Simulation summary

Compound & Space group & System & experiment & Functional & Remark & Result \\
\hline
YNi$_{3}$AuB & P$\bar{3}$1m & Se$_\text{B}$, 1 in every 6 substituted & - & hybrid DFT (HSE06) & - & substitution energy 1.12 eV \\
Ni$_{5}$Ge$_{3}$ & P6$_{3}$/mcm & - & - & hybrid DFT (HSE06) & - & density of states within about 0.4 eV of the Fermi level 0.264 states/eV per atom \\
Ti$_{2}$VC & P6$_{3}$/mmc & v$_\text{C}$[0], 32-atom cell, μ$_{i}$ = μ$_{i}$(pure element) & - & hybrid DFT (HSE06) & doubtful: it includes the strain energy of another functional's geometry & formation energy 1.89 eV \\
V$_{4}$SnC$_{2}$Se & P$\bar{6}$m2 & (11$\bar{2}$0) slab, 6.2-Å-thick slab & - & DFT (PBEsol) & - & density of states within about 0.2 eV of the Fermi level 0.939 states/eV per atom \\
D019 MoCo3 & P63/mmc & - & volume = 11.69 Å³/atom (diffraction) & EAM (force field) & - & volume 12.2 Å³/atom \\
ScNbGe & - & film, in (001) orientation,, around 7 Å in thickness, indices relative to the ordered structure's axes, outermost Sc exchanged for Sb & - & WC & - & computed band gap 0.00 eV \\
Ag2CdSiS4 & Pmn21 & Cu substituting for Cd, 1 in 4 & - & DFT-LDA & doubtful: it includes the strain energy of another functional's geometry & substitution energy 0.94 eV \\
Sr2PdAg & P21/m & (010) surface, 4.6 Å film & - & DFT (r2SCAN) & - & mean distance to the nearest neighbour 2.843 Å; distance between the film's outermost nuclei 2.625 Å; shortest distance between two atoms 2.714 Å \\
FeCo$_{2}$Ge$_{2}$ & Pmma & - & - & DFT (r2SCAN) & - & lattice constant a 4.974 Å; lattice constant b 3.794 Å; lattice constant c 6.716 Å \\
Y2Cu2GeSn & P3m1 & - & - & hybrid DFT (HSE06) & doubtful & density of states within about 0.4 eV of the Fermi level 0.128 states/eV per atom \\
LaYSi2O7 & C2 & - & - & DFT (PBEsol) & - & static dielectric constant 10.5 \\
Hf$_{4}$Fe & I4/m & (100) slab, 7.7-Å-thick slab & - & hybrid DFT (HSE06) & - & magnetic moment 0.16 μB/atom \\
hexagonal LiO & P6$_{3}$/mmc & Be$_\text{Li}$ (site 2 of 2), 1 in every 16 substituted & - & MACE-MPA-0+D3(BJ) (machine-learned potential) & - & substitution energy -1.16 eV \\
CaZnSi$_{2}$N$_{4}$ & I$\bar{4}$ & - & - & MACE-MPA-0 (machine-learned potential) & - & bulk modulus 161 GPa \\
Nb2V3Al & P63/mmc & - & - & DFT (r2SCAN) & - & volume 15.2 Å³/atom \\
HfNb2Mo8 & C2/m & - & - & r²SCAN+SOC & - & density of states within about 0.4 eV of the Fermi level 0.569 states/eV per atom \\